Calculated properties

Q: What does PBEsol+SOC give for Cl<sub>6</sub>Cs<sub>2</sub>KMo in Fm-3m?
A: The magnetization M is 0.30 Bohr magnetons per atom.

Q: What does PBEsol+U give for Rb2MnF5Br in I4mm?
A: The magnetization M is 0.33 Bohr magnetons per atom.

Q: What does r2SCAN give for HfMnN<sub>2</sub> in P3m1 (on the lattice of ZnHfN2)?
A: The magnetization M is 1.24 Bohr magnetons per atom.

Q: What does PBEsol+SOC give for P<sub>2</sub>SeVY<sub>4</sub> in P2/m?
A: The magnetization M is 0.49 Bohr magnetons per atom.

Q: What does HSE06 give for Gd<sub>2</sub>InOSc in P4/mmm (remark: not the ground state)?
A: The magnetization M is 3.16 Bohr magnetons per atom.

Task: estimate the optPBE-vdW result for CrGaS3 in Cmc21.
Answer: magnetization M 0.60 Bohr magnetons per atom

Task: estimate the HSE06 result for CoMo<sub>3</sub>Rh<sub>2</sub> in P-6m2 (at 8 GPa) (remark: doubtful: the run may have ended in a false, metastable or unconverged electronic or spin state).
Answer: magnetization M 0.37 Bohr magnetons per atom

Q: What does r²SCAN+rVV10 give for B<sub>2</sub>FeInO<sub>6</sub> in R-3 (remark: not the ground state)?
A: The magnetization M is 0.50 Bohr magnetons per atom.

Task: estimate the r2SCAN result for FeB-type MnB in Pnma (-2% biaxial strain in the (100) plane).
Answer: magnetization M 1.04 Bohr magnetons per atom
Experimentally, unstrained MnB (Pnma) has a saturation moment per atom of 0.96 μB (extrapolated to 0 K).

Q: What does r²SCAN+rVV10 give for CuAl2-type BFe<sub>2</sub> (at 8 GPa)?
A: The magnetization M is 1.51 Bohr magnetons per atom.
In experiments on BFe2 (I4/mcm) at ambient pressure, the saturation moment per atom is 1.27 μB (0 K, absolute saturation).

Q: What does LDA give for B2 MnPd (remark: not the ground state)?
A: The magnetization M is 2.12 Bohr magnetons per atom.

Q: What does LDA give for CaCoP<sub>2</sub>Rh in I-4m2 (+4.5% shear strain between [110] and [001])?
A: The magnetization M is 0.12 Bohr magnetons per atom.

Task: estimate the HSE06 result for SnTe<sub>4</sub>V in P-6m2.
Answer: magnetization M 0.17 Bohr magnetons per atom

Task: estimate the WC result for Pd<sub>3</sub>V in Fmmm.
Answer: magnetization M 0.12 Bohr magnetons per atom

Task: estimate the DD-RSH-CAM result for Gd<sub>2</sub>O<sub>7</sub>Si<sub>2</sub> in C2/m.
Answer: magnetization M 1.27 Bohr magnetons per atom

Q: What does MVS give for F<sub>6</sub>MoNaTl<sub>2</sub> in Fm-3m?
A: The magnetization M is 0.30 Bohr magnetons per atom.

Q: What does r2SCAN give for hexagonal CoGeMn (+1.5% uniaxial strain along [11-20])?
A: The magnetization M is 1.45 Bohr magnetons per atom.
Experimentally, unstrained CoGeMn (P63/mmc) has a net moment of 0.927 μB/atom.

Q: What does optPBE-vdW give for MnSe<sub>2</sub>Zn in R-3m (remark: not the ground state)?
A: The magnetization M is 1.24 Bohr magnetons per atom.

Q: What does r2SCAN give for Ag<sub>3</sub>CrS<sub>4</sub> in P-43m (on the lattice of CrAg3Se4)?
A: The magnetization M is 0.15 Bohr magnetons per atom.

Task: estimate the PBEsol result for CoPt<sub>3</sub> in C2/m (+3.6% biaxial strain in the (001) plane).
Answer: magnetization M 0.74 Bohr magnetons per atom
When unstrained Co0.25Pt0.75 (Pm-3m) is measured, the saturation moment per atom is 0.61 μB.

Q: What does rev-vdW-DF2 give for Fe5Ni in P4/mmm (+1.5% uniaxial strain along [001]) (remark: not the ground state)?
A: The magnetization M is 2.12 Bohr magnetons per atom.

Task: estimate the HSE06 result for quaternary Heusler CoMnNiSn (+1% biaxial strain in the (001) plane).
Answer: magnetization M 1.52 Bohr magnetons per atom
As measured, unstrained CoMnNiSn (F-43m) has a saturation moment per atom of 1.2 μB (5 K, magnetisation isotherm to 50 kOe).

Task: estimate the DD-r²SCANH result for MnTiF6 in Fm-3m.
Answer: magnetization M 0.62 Bohr magnetons per atom

Task: estimate the HISS result for Te<sub>2</sub>V in P-3m1 (+3.6% shear strain between [1-100] and [0001]).
Answer: magnetization M 0.55 Bohr magnetons per atom